rhombohedral Ba2OsBiO6 (R-3, no. 148) was studied in hybrid DFT (HSE06) (remark: not the ground state), where its cell parameter a equals 6.024 Å, its unit cell dimension c equals 14.57 Å, its theoretical density equals 8.374 g/cm³, its nearest-neighbor distance averaged over all atoms equals 2.157 Å, its shortest Ba–neighbor distance in the first coordination shell equals 2.755 Å and its longest Ba bond length in the first coordination shell equals 3.038 Å. rhombohedral Nb2Ni3Co (R-3m, no. 166) (at 5 GPa) was studied in DFT (PBEsol), where its cell parameter a equals 4.681 Å, its unit cell dimension c equals 11.58 Å, its theoretical density equals 9.537 g/cm³, its nearest-neighbor distance averaged over all atoms equals 2.478 Å, its shortest Co–neighbor distance in the first coordination shell equals 2.357 Å and its longest Co bond length in the first coordination shell equals 2.357 Å. tetragonal HfZrTi2As2 (I4mm, no. 107) (at 2.5 GPa) was studied in DFT (r2SCAN), where its cell parameter a equals 3.741 Å, its unit cell dimension c equals 14.73 Å, its theoretical density equals 8.299 g/cm³, its nearest-neighbor distance averaged over all atoms equals 2.688 Å, its shortest Hf–neighbor distance in the first coordination shell equals 2.743 Å and its longest Hf bond length in the first coordination shell equals 2.817 Å. B1 ZnO was studied in DFT (PBEsol), where its cell parameter a equals 4.274 Å, its theoretical density equals 6.923 g/cm³, its nearest-neighbor distance averaged over all atoms equals 2.137 Å and its average distance from Zn to its 6 nearest neighbors equals 2.137 Å. Measurements on ZnO (Fm-3m) find a = 4.275 Å (rocksalt, powder, 298 K, quenched to 1 bar, X-ray diffraction) and a density of 6.91 g/cm³ (rock salt). Ga2AlN3 (I-4m2) (+0.8% uniaxial strain along [110]) was studied in DFT (r2SCAN), where its cell parameter a equals 3.164 Å, its unit cell dimension c equals 13.31 Å, its theoretical density equals 5.193 g/cm³, its nearest-neighbor distance averaged over all atoms equals 1.922 Å, its shortest N–neighbor distance in the first coordination shell equals 1.896 Å and its longest N bond length in the first coordination shell equals 1.954 Å. trigonal AlSiP (P3m1, no. 156) (-4.5% biaxial strain in the (0001) plane) was studied in DFT (r2SCAN), where its cell parameter a equals 3.686 Å, its unit cell dimension c equals 9.731 Å, its theoretical density equals 2.496 g/cm³, its nearest-neighbor distance averaged over all atoms equals 2.295 Å, its shortest Si–neighbor distance in the first coordination shell equals 2.271 Å and its longest Si bond length in the first coordination shell equals 2.470 Å. Within HSE06+D3, monoclinic TeBr3 (Cm, no. 8) (at 0.5 GPa) is found to have a cell parameter a of 6.834 Å, a b of 11.82 Å, a unit cell dimension c of 7.198 Å, a theoretical density of 4.433 g/cm³, a nearest-neighbor distance averaged over all atoms of 2.615 Å and a shortest Br–neighbor distance in the first coordination shell of 2.537 Å. Within DFT (r2SCAN), wurtzite ZnTe (at 2 GPa) is found to have a cell parameter a of 4.257 Å, a unit cell dimension c of 7.017 Å, a theoretical density of 5.819 g/cm³, a nearest-neighbor distance averaged over all atoms of 2.614 Å, a shortest Zn–neighbor distance in the first coordination shell of 2.614 Å and a longest Zn bond length in the first coordination shell of 2.618 Å. When ZnTe (F-43m) at ambient pressure is measured, the density is 5.636 g/cm³ (300 K). When ZnTe (wurtzite, P63mc) at ambient pressure is measured, a = 4.31, c = 7.09 Å (298 K). Within hybrid DFT (HSE06), trigonal SrBiAsO6 (P312, no. 149) (+1.2% biaxial strain in the (0001) plane) is found to have a cell parameter a of 5.281 Å, a unit cell dimension c of 5.341 Å, a theoretical density of 6.018 g/cm³, a nearest-neighbor distance averaged over all atoms of 1.958 Å, a shortest Sr–neighbor distance in the first coordination shell of 2.565 Å and a longest Sr bond length in the first coordination shell of 2.565 Å. Within DFT (r2SCAN), vacancy-ordered double perovskite Rb2SnCl6 is found to have a cell parameter a of 10.15 Å, a theoretical density of 3.186 g/cm³ and a nearest-neighbor distance averaged over all atoms of 2.701 Å. Measurements on it find a = 10.12 Å (K2PtCl6 type (J11)). Within DFT (r2SCAN), tetragonal Sc2NiAg (P4/mmm, no. 123) is found to have a cell parameter a of 3.212 Å, a unit cell dimension c of 6.877 Å, a theoretical density of 6.003 g/cm³ and a nearest-neighbor distance averaged over all atoms of 2.795 Å. Within HSE06+D3, HOF (P212121) (at 4 GPa) is found to have a cell parameter a of 3.868 Å, a b of 4.669 Å, a theoretical density of 2.408 g/cm³, a nearest-neighbor distance averaged over all atoms of 1.134 Å, a shortest O–neighbor distance in the first coordination shell of 0.994 Å and a longest O bond length in the first coordination shell of 0.994 Å. Within hybrid DFT (HSE06), MgTl2SiSe4 (I-42m) is found to have a cell parameter a of 8.150 Å, a unit cell dimension c of 6.565 Å, a theoretical density of 5.918 g/cm³, a nearest-neighbor distance averaged over all atoms of 2.579 Å, a shortest Se–neighbor distance in the first coordination shell of 2.293 Å and a longest Se bond length in the first coordination shell of 2.293 Å. orthorhombic Zr2PtSi2 (Immm, no. 71) was studied in DFT (r2SCAN), where its cell parameter a equals 3.796 Å, its b equals 5.392 Å, its unit cell dimension c equals 8.269 Å, its theoretical density equals 8.511 g/cm³, its nearest-neighbor distance averaged over all atoms equals 2.551 Å and its average distance from Pt to its 4 nearest neighbors equals 2.429 Å. Within hybrid DFT (HSE06), tetragonal ScAlN2 (P4/mmm, no. 123) is found to have a cell parameter a of 3.044 Å, a unit cell dimension c of 4.312 Å, a theoretical density of 4.155 g/cm³, a nearest-neighbor distance averaged over all atoms of 2.152 Å, a shortest Sc–neighbor distance in the first coordination shell of 2.152 Å and a longest Sc bond length in the first coordination shell of 2.156 Å. Mg2HfTiN4 (P2/m) (+1% uniaxial strain along [001]) was studied in hybrid DFT (HSE06), where its cell parameter a equals 5.347 Å, its b equals 3.084 Å, its unit cell dimension c equals 5.396 Å, its theoretical density equals 6.566 g/cm³, its nearest-neighbor distance averaged over all atoms equals 2.147 Å and its shortest Mg–neighbor distance in the first coordination shell equals 2.211 Å. Within DFT (r2SCAN), hexagonal LiBa2CuSb2 (P-6m2, no. 187) is found to have a cell parameter a of 4.735 Å, a unit cell dimension c of 9.410 Å, a theoretical density of 5.349 g/cm³ and a nearest-neighbor distance averaged over all atoms of 3.021 Å. monoclinic Rb2SrCd2S4 (C2/m, no. 12) (-1% biaxial strain in the (001) plane) was studied in DFT (r2SCAN), where its cell parameter a equals 16.08 Å, its b equals 4.224 Å, its unit cell dimension c equals 8.027 Å, its theoretical density equals 3.952 g/cm³, its nearest-neighbor distance averaged over all atoms equals 2.769 Å and its shortest Rb–neighbor distance in the first coordination shell equals 3.450 Å. orthorhombic BaCaNi2Ru2Ge4 (C222, no. 21) was studied in DFT (r2SCAN), where its cell parameter a equals 5.762 Å, its b equals 11.32 Å, its unit cell dimension c equals 5.779 Å, its theoretical density equals 6.938 g/cm³ and its nearest-neighbor distance averaged over all atoms equals 2.568 Å. cubic spinel ZnGa2O4 (-1.5% uniaxial strain along [111]) was studied in DFT (r2SCAN), where its cell parameter a equals 8.308 Å, its theoretical density equals 6.229 g/cm³, its nearest-neighbor distance averaged over all atoms equals 1.969 Å, its shortest Ga–neighbor distance in the first coordination shell equals 1.983 Å, its longest Ga bond length in the first coordination shell equals 1.991 Å and its avg. transverse strain ε_T equals 0.386 %. As measured, unstrained ZnGa2O4 (Fd-3m) has a = 8.333 Å (powder, X-ray diffraction) and a density of 6.1544 g/cm³. orthorhombic CaSn3Se4 (Cmmm, no. 65) was studied in DFT (r2SCAN), where its cell parameter a equals 8.528 Å, its b equals 12.04 Å, its unit cell dimension c equals 4.248 Å, its theoretical density equals 5.423 g/cm³ and its nearest-neighbor distance averaged over all atoms equals 2.994 Å. Within DFT (r2SCAN), tetragonal BeCl2 (I-42d, no. 122) is found to have a cell parameter a of 5.271 Å, a unit cell dimension c of 8.962 Å, a theoretical density of 2.132 g/cm³ and a nearest-neighbor distance averaged over all atoms of 2.036 Å. In the lab, BeCl2 (phase not stated) shows a density of 1.89 g/cm³. monoclinic Ga4SiO8 (C2/m, no. 12) was studied in DFT (r2SCAN), where its cell parameter a equals 12.29 Å, its b equals 2.942 Å, its unit cell dimension c equals 9.311 Å, its theoretical density equals 5.316 g/cm³, its nearest-neighbor distance averaged over all atoms equals 1.819 Å and its lattice parameter β (conventional cell) equals 126.2 deg. NbReMo2Se8 (Pmm2) was studied in r2SCAN+rVV10, where its cell parameter a equals 3.370 Å, its b equals 12.70 Å, its unit cell dimension c equals 5.789 Å, its theoretical density equals 7.393 g/cm³, its nearest-neighbor distance averaged over all atoms equals 2.527 Å and its shortest Nb–neighbor distance in the first coordination shell equals 2.568 Å. monoclinic SrZnInCdGa (C2, no. 5) was studied in DFT (r2SCAN), where its cell parameter a equals 6.275 Å, its b equals 12.01 Å, its unit cell dimension c equals 4.442 Å, its theoretical density equals 6.309 g/cm³, its nearest-neighbor distance averaged over all atoms equals 2.814 Å and its average distance from Ga to its 4 nearest neighbors equals 2.791 Å. BaSr4N2S2 (C2/m) was studied in DFT (r2SCAN), where its cell parameter a equals 13.95 Å, its b equals 5.034 Å, its theoretical density equals 4.093 g/cm³, its nearest-neighbor distance averaged over all atoms equals 2.666 Å and its lattice parameter β (conventional cell) equals 125.2 deg. Within rVV10, rhombohedral GePTe3 (R-3, no. 148) is found to have a cell parameter a of 7.086 Å, a theoretical density of 5.230 g/cm³, a nearest-neighbor distance averaged over all atoms of 2.622 Å and a shortest Te–neighbor distance in the first coordination shell of 2.665 Å. trigonal Mo2Fe (P-3m1, no. 164) (at 2.5 GPa) was studied in DFT (r2SCAN), where its cell parameter a equals 4.320 Å, its unit cell dimension c equals 5.302 Å, its theoretical density equals 9.603 g/cm³, its nearest-neighbor distance averaged over all atoms equals 2.614 Å and its average distance from the Mo site to its 8 nearest neighbors equals 2.651 Å. Within DFT (r2SCAN), monoclinic CsKBe2Br6 (Cm, no. 8) (+1.5% biaxial strain in the (100) plane) is found to have a cell parameter a of 14.03 Å, a b of 7.533 Å, a unit cell dimension c of 6.260 Å, a theoretical density of 3.360 g/cm³, a nearest-neighbor distance averaged over all atoms of 2.437 Å and a shortest Br–neighbor distance in the first coordination shell of 2.152 Å. Within r2SCAN+D3(BJ), gray Se (+1.5% biaxial strain in the (0001) plane) is found to have a cell parameter a of 4.381 Å, a unit cell dimension c of 4.990 Å, a theoretical density of 4.743 g/cm³, a nearest-neighbor distance averaged over all atoms of 2.379 Å, a shortest Se–neighbor distance in the first coordination shell of 2.379 Å and a longest Se bond length in the first coordination shell of 2.379 Å. In the lab, unstrained Se (hexagonal, P3121) shows a density of 4.8088 g/cm³ (299 K, X-ray density). In the lab, unstrained Se (trigonal (A8), P3121) shows a = 4.364, c = 4.959 Å. cubic Ni3Rh (Pm-3m, no. 221) was studied in DFT (r2SCAN), where its cell parameter a equals 3.588 Å, its theoretical density equals 10.03 g/cm³, its nearest-neighbor distance averaged over all atoms equals 2.537 Å and its average distance from Ni to its 12 nearest neighbors equals 2.537 Å. Within HSE06+D3, monoclinic Bi2Se2IBr (Pm, no. 6) (+2.4% uniaxial strain along [001]) is found to have a cell parameter a of 6.558 Å, a b of 4.185 Å, a unit cell dimension c of 7.617 Å, a theoretical density of 6.218 g/cm³, a nearest-neighbor distance averaged over all atoms of 2.893 Å and a shortest I–neighbor distance in the first coordination shell of 3.225 Å.